First-principles data

BiSb2S3 (space group P3m1); PW91; calculated band gap 0.00 eV
Ga4Sb3P (space group P-43m); RPBE; calculated band gap 0.00 eV
Co2HfSi2 (space group I4/mmm, #139), at 12 gigapascals; GGA-PBE; calculated band gap 0.00 eV
K2NiF4-type barium orthoplumbate, strained +3.6% in shear between [001] and [110]; HSE06@PBE; calculated band gap 2.22 eV; vs observed: unstrained Ba2PbO4 (tetragonal, I4/mmm): band gap = 1.7 eV (powder)
ordered InP0.5As0.5 (space group P-4m2, #115); HSE; calculated band gap 0.72 eV
SnGeSi2O8 (space group P2/m, #10), under biaxial strain of -2.4% in the (001) plane; GGA-PBE; calculated band gap 2.55 eV
ordered Sc0.8In0.2N (space group I4/m, #87); r²SCAN; calculated band gap 1.32 eV
MgHgIn4S8 (space group F-43m, #216), under biaxial strain of +4.5% in the (110) plane; GLLB-SC; calculated band gap 1.23 eV
Co3PdB2 (space group Fmm2, #42), FM spin arrangement; RPBE; calculated band gap 0.00 eV
Y3AlN4 (space group P3m1, #156); GW (G0W0@PBE); calculated band gap 2.42 eV
MoSeTe (space group R3m, #160), biaxially strained by +2% in the (0001) plane, cell otherwise fixed; DFT-LDA; calculated band gap 0.50 eV
zinc-blende CdSe (space group F-43m); PBEsol+D3(BJ); calculated band gap 0.69 eV; vs observed: band gap = 1.7 eV (sphalerite, 300 K, direct)
WMo3S5Se3 (space group Cm, #8), under biaxial strain of +1.6% in the (100) plane; PBE+D3(BJ); calculated band gap 0.71 eV
ordered InSe0.5S0.5 (space group Pmn21, #31), at 4 gigapascals; DFT-LDA; calculated band gap 0.15 eV
half-Heusler ZrCoAs; HSEsol; calculated band gap 1.83 eV
corundum-type In2O3 (space group R-3c), -2.4% biaxial strain in the (0001) plane; HSE06@PBE; calculated band gap 2.77 eV; vs observed: unstrained In2O3 (corundum (α), R-3c): optical gap = 3.7 eV